{"formula": "hexagonal ThS (thorium monosulphide)", "sg": "P6₃/mmc", "measured": "ThS (cubic, Fm-3m): formation enthalpy -399.6 kJ/mol (298 K)", "xc": "r2SCAN", "formation energy per atom [eV per atom]": -1.99}
{"formula": "monoclinic Nb₂O₅ (niobia)", "sg": "P2/m", "measured": "Nb2O5 (monoclinic): formation enthalpy -1897 kJ/mol (298 K)", "xc": "r2SCAN", "formation energy per atom [eV per atom]": -2.86}
{"formula": "AuAlSe2", "sg": "Ibam", "xc": "r²SCAN+D4", "formation energy per atom [eV per atom]": -0.66}
{"formula": "monoclinic B₂O₆W", "sg": "Cm", "xc": "r2SCAN", "formation energy per atom [eV per atom]": -2.40}
{"formula": "trigonal BaSb₂Sn₃", "sg": "P3̄m1", "xc": "r²SCAN+rVV10", "formation energy per atom [eV per atom]": -0.33}
{"formula": "demicheleite-(Cl) (bismuth sulfide chloride)", "sg": "Pnma", "measured": "formation enthalpy -208 kJ/mol, or -0.717 eV per atom (give or take 0.023, at 298 K, from decomposition pressures)", "xc": "r²SCAN+rVV10", "formation energy per atom [eV per atom]": -0.83}
{"formula": "AuAlBr4", "sg": "P-42c", "xc": "r2SCAN", "formation energy per atom [eV per atom]": -0.83}
{"formula": "zinc-blende aluminium arsenide", "measured": "formation enthalpy -116.3 kJ/mol (cubic, 298 K)", "xc": "r²SCAN+rVV10", "formation energy per atom [eV per atom]": -0.61}
{"formula": "tetragonal CsCuMgS₂", "sg": "I4̄m2", "xc": "r2SCAN", "formation energy per atom [eV per atom]": -1.22}
{"formula": "K2PdH4", "sg": "I4/mmm", "xc": "r²SCAN+rVV10", "formation energy per atom [eV per atom]": -0.35}
{"formula": "rhombohedral HfKS₂", "sg": "R3̄m", "xc": "PBE", "formation energy per atom [eV per atom]": -1.47}
{"formula": "cubic S₈Sn₇", "sg": "Fm3̄m", "xc": "r²SCAN+rVV10", "formation energy per atom [eV per atom]": -0.42}
{"formula": "tetragonal CaCdMg", "sg": "P4/nmm", "xc": "PBEsol", "formation energy per atom [eV per atom]": -0.25}
{"formula": "G-phase Hf₆Ni₁₆Si₇", "xc": "r2SCAN", "formation energy per atom [eV per atom]": -0.79}
{"formula": "hexagonal Mn₂SbTe", "sg": "P6̄m2", "xc": "r2SCAN", "formation energy per atom [eV per atom]": -0.31}
{"formula": "orthorhombic InLiPbSe₃", "sg": "Cmcm", "xc": "r²SCAN+rVV10", "formation energy per atom [eV per atom]": -0.82}
{"formula": "rhombohedral SeSnY₂", "sg": "R3̄m", "xc": "r2SCAN", "formation energy per atom [eV per atom]": -1.45}
{"formula": "triclinic Al₁₁Mn₂W₂", "sg": "P1̄", "xc": "r2SCAN", "formation energy per atom [eV per atom]": -0.16}
{"formula": "orthorhombic ordered SbSBr₀.₅Cl₀.₅", "sg": "Pmc2₁", "xc": "HSE06+D3", "formation energy per atom [eV per atom]": -0.55}
{"formula": "trigonal KP₂Pt₂Sr", "sg": "P3̄m1", "xc": "r²SCAN+rVV10", "formation energy per atom [eV per atom]": -0.90}
{"formula": "tetragonal Al₄LiNi₂", "sg": "P4/mmm", "xc": "r2SCAN", "formation energy per atom [eV per atom]": -0.48}
{"formula": "rhombohedral AcSe₂Tl", "sg": "R3̄m", "xc": "r2SCAN", "formation energy per atom [eV per atom]": -1.67}
{"formula": "tetragonal Mg₅Sn₃Sr", "sg": "P4/mmm", "xc": "r2SCAN", "formation energy per atom [eV per atom]": -0.32}
{"formula": "Zr3Ru3SiAs2", "sg": "P-62m", "xc": "r2SCAN", "formation energy per atom [eV per atom]": -1.02}
{"formula": "tetragonal BN₂Na₃", "sg": "I4/mmm", "xc": "r2SCAN", "formation energy per atom [eV per atom]": -0.58}
{"formula": "SrCaO2", "sg": "I41/amd", "xc": "HSE06", "formation energy per atom [eV per atom]": -2.85}
{"formula": "triclinic ordered Sn₀.₅Si₀.₅F₃", "sg": "P1", "xc": "r2SCAN", "formation energy per atom [eV per atom]": -3.02}
{"formula": "Cd5Zr2S4Cl10", "sg": "P-3m1", "xc": "HSE06+D3", "formation energy per atom [eV per atom]": -1.42}
{"formula": "W5SiB2", "sg": "I4/mcm", "xc": "r2SCAN", "formation energy per atom [eV per atom]": -0.27}
{"formula": "tetragonal Ca₂Na₂O₁₀Ta₃", "sg": "I4/mmm", "xc": "r²SCAN+rVV10", "formation energy per atom [eV per atom]": -3.01}
{"formula": "monoclinic F₇LaPbSr", "sg": "Cm", "xc": "PBEsol", "formation energy per atom [eV per atom]": -3.52}
{"formula": "monoclinic GaGeN₂Sr₃", "sg": "P2₁/m", "xc": "r²SCAN+rVV10", "formation energy per atom [eV per atom]": -0.78}